First-principles data

Ca2HgBr6 (C2/m), sheet, 2 layers / r²SCAN+D3(BJ) / harmonic mean of the directional hole effective masses 0.940 m_e
MgZn7SSe7 (Cm), Cu substituting for Zn (site 5 of 5), 14.3% Cu / B1WC / calculated max. energy gap near EF 1.816 eV / calculated energy of the lowest unoccupied state relative to the highest occupied state 0.000 eV
InCr3VTe8 (R3m), neutral Te vacancy (next to 3 Cr and 1 In), 26-atom cell / r²SCAN / DOS within ~0.4 eV of EF 0.378 states/eV per atom / degree of spin polarisation around EF 70.51 % / total magnetic moment per cell 20.07 μB / largest atomic spin magnetic moment 3.405 μB
Cu2Hf (10-11) surface (P6/mmm), d_slab = 20.1 Å / r²SCAN / surface energy γ 1.79 J/m²
wolframite-type MoNiO4 (P2/c), Ni-site Pd (PdNi), 1 of 4 replaced / B3LYP (remark: doubtful: a missing or small moment may come from starting with too little spin, or none) / calculated max. energy gap near EF 1.266 eV / calculated energy of the lowest unoccupied state relative to the highest occupied state 0.000 eV / total magnetic moment per cell 5.999 μB [expt.: undoped MoNiO4 (P2/c): band gap 1.7 eV (polycrystal, 295 K, optical reflectance edge)]
CrCa3N3 (001) surface (Cmcm), d_slab = 5.0 Å / PBEsol+DMFT / long-time d-shell moment in the paramagnet (maximum over sites) 0.836 μB / maximum instantaneous local moment of a d shell 1.899 μB
CoPS3 (C2/m), isolated sheet, layer count 1 / r²SCAN+rVV10 / cleaving energy 0.32 J/m²
MoI3 (Pmmn), I-site Br (BrI) (site 2 of 4), 1 of 24 replaced / r²SCAN+rVV10 / energy of substitution -0.39 eV